DFT results

O6SnSr2Zr (C2/m) (same cell size and shape as Sr2ZrTiO6) was studied in PBEsol, where its bulk modulus B0 equals 202 GPa.

Within PBEsol, Au3Cu7 (C2/m) is found to have a bulk modulus B0 of 171 GPa.

Within r2SCAN, Au2Ge7La4Ni6Si (I-42m) is found to have a bulk modulus B0 of 119 GPa.

Li9NTe3 (Pm-3m) was studied in PBEsol, where its bulk modulus B0 equals 37 GPa.

Within PBEsol, BiISr2 (P4/mmm) (same cell size and shape as Ca2BiI) is found to have a bulk modulus B0 of 50 GPa.

Within PBEsol, Hf3Ti3Ru4Ir2 (P4/mmm) is found to have a bulk modulus B0 of 223 GPa.

Within PBEsol, Al23Ta4 (P63/mmc) is found to have a bulk modulus B0 of 104 GPa.

Within Stillinger-Weber (force field), Cd2HgS3 (Cc) is found to have a bulk modulus B0 of 63 GPa.

Al4Ir5Mn (P4/mmm) was studied in MACE-MPA-0 (machine-learned potential), where its bulk modulus B0 equals 258 GPa.

Within PBEsol, Al3As2BP2 (Pm) is found to have a bulk modulus B0 of 89 GPa.

Within PET-OMAD-S+D3(BJ) (machine-learned potential), gold(I) iodide (AuI) (Cmcm) is found to have a bulk modulus B0 of 26 GPa. In experiments on AuI (P42/ncm), the bulk modulus is 18.1 GPa (295 K, synchrotron powder XRD in a diamond-anvil cell to 3.3 GPa).

Ba3O4Zn (R-3c) was studied in MACE-MPA-0 (machine-learned potential), where its bulk modulus B0 equals 68 GPa.